Ni2Ge (space group P63/mmc), -0.5% biaxial strain in the (11-20) plane by PET-OMat-S (machine-learned potential) (remark: without LO-TO splitting) => highest phonon wavenumber at q = 0 (without LO–TO splitting) 293 cm-1
Hf2Ti3VIn2C2 (space group Fmmm) by r²SCAN => N(E) within ~0.4 eV of E_F 0.727 states/eV per atom, Γ-point frequency of the computational cell's topmost phonon branch 638.5 cm-1
Rh2AgIn3 (space group P4/mmm) by MS2 => mean atomic volume 17.3 Å3/atom
InHCl (space group I4/mmm), under 2 GPa by LDA (remark: without LO-TO splitting) => highest phonon wavenumber at q = 0 (without LO–TO splitting) 3940 cm-1
LaTiNi2Ge2 (space group P-3m1) by LAK => mean atomic volume 18.0 Å3/atom
MoPdNi2Ge2 (space group P4mm), -1% [001] uniaxial strain by r²SCAN => N(E) within ~0.2 eV of E_F 0.802 states/eV per atom, strain energy 0.690 meV atom⁻¹, stress along the uniaxial loading direction (positive for tension) -1.690 GPa
BaCuSn (space group P-6m2) by HSE06 (remark: doubtful: it includes the strain energy of another functional's geometry) => formation enthalpy -0.43 eV atom⁻¹
BaSrNF (space group R3m) by r²SCAN (remark: doubtful) => hole eff. mass (directional harmonic avg.) 5.510 m_e
Ti2GeN (space group R-3m) by PBEsol => bulk elastic modulus 173 GPa
GaAl3As3Sb (space group Cm) by DD-RSH-CAM => calculated minimum vertical band gap 1.807 eV
Ba2CaPbS4 (space group P2/m) by r²SCAN+rVV10 (remark: doubtful) => hole eff. mass (directional harmonic avg.) 0.625 m_e
Cs3NaAuI2Cl (space group Pm) by r²SCAN => average distance from the Na site to its 6 nearest neighbors 3.609 Å
vanadium monoboride (space group Pnma) by HSE06 => mean atomic volume 8.8 Å3/atom [measured: VB (Cmcm): volume = 9.16 Å³/atom (295 K, diffraction)]
mercuric oxide (space group R3m) by PET-OMAD-S (machine-learned potential) (remark: without LO-TO splitting) => highest phonon wavenumber at q = 0 (without LO–TO splitting) 289 cm-1
double antiperovskite Li6OSI2 by RS-DDH => calculated bandgap 5.10 eV
tetragonal barium titanate by LDA => average high-frequency dielectric constant 6.066, zero-frequency electronic refractive index (directional average) 2.463, optical anisotropy Δn (n_e − n_o) -0.185 [measured: electronic permittivity = 5.8 (square of refractive index), refractive index = 2.4 (perovskite), size of the birefringence = 0.07 (single crystal)]
CsBa2O6At (space group R-3) by PBEsol => θ_D from elastic constants 205.1 K
LuLaO2 (space group R-3m) by vdW-DF-C09 (remark: doubtful) => Fermi velocity averaged over the Fermi surface 4.658 10⁵ m/s
Sb3AsNb4O16 (space group P1) by r²SCAN => hole eff. mass (directional harmonic avg.) 1.624 m_e
TaSe2F (space group Imma) by rev-vdW-DF2 => N(E) within ~0.2 eV of E_F 0.219 states/eV per atom
KLi2F3 (space group Immm), +0.8% biaxial strain in the (010) plane by PET-MAD-S 1.6 (machine-learned potential) => mean atomic volume 11.5 Å3/atom
NiCu2Sn (space group P4/mmm) by PBEsol => bulk elastic modulus 152 GPa
BiTeF (space group P63mc) by PBEsol => hole eff. mass (directional harmonic avg.) 0.451 m_e, Hill-averaged shear modulus G_H 9.44 GPa, Hill-averaged Young's modulus 25.49 GPa, elastic stiffness c11 72.37 GPa, elastic stiffness c12 25.92 GPa
MgCd3S2Se2 (space group R3m), at 3 GPa by r²SCAN => volume change -4.790 %
RhAl (space group R-3m) by PBEsol => N(E) within ~0.4 eV of E_F 0.352 states/eV per atom, Hill-averaged shear modulus G_H 112.5 GPa, Hill-averaged Young's modulus 287.0 GPa, elastic stiffness c11 368.6 GPa, elastic stiffness c12 140.5 GPa, elastic stiffness c13 132.6 GPa
KPbSeI (space group R3m) by PBEsol => formation enthalpy -1.01 eV atom⁻¹
Y3AlC (space group Pm-3m) by PET-OMAD-S (machine-learned potential) => mean atomic volume 22.6 Å3/atom
Zr4SeS (space group C2/m) by GFN1-xTB (tight binding) => mean atomic volume 25.7 Å3/atom
NaAcSbH (space group P-6m2), +1% [0001] uniaxial strain by DSH+SOC => calculated bandgap 1.36 eV
In2AlP2Sb (space group P3m1), lattice fixed to that of In2GaP2Sb by HSE06 => lowest zone-centre optic mode frequency (negative when imaginary) 42.80 cm-1
MgCd3O4 (space group P-43m), -1.5% [110] uniaxial strain by HSE06 (remark: without LO-TO splitting) => highest phonon wavenumber at q = 0 (without LO–TO splitting) 509 cm-1
Fr2RbBiH6 (space group Fm-3m) by PET-MAD-S 1.6 (machine-learned potential) => formation enthalpy 0.00 eV atom⁻¹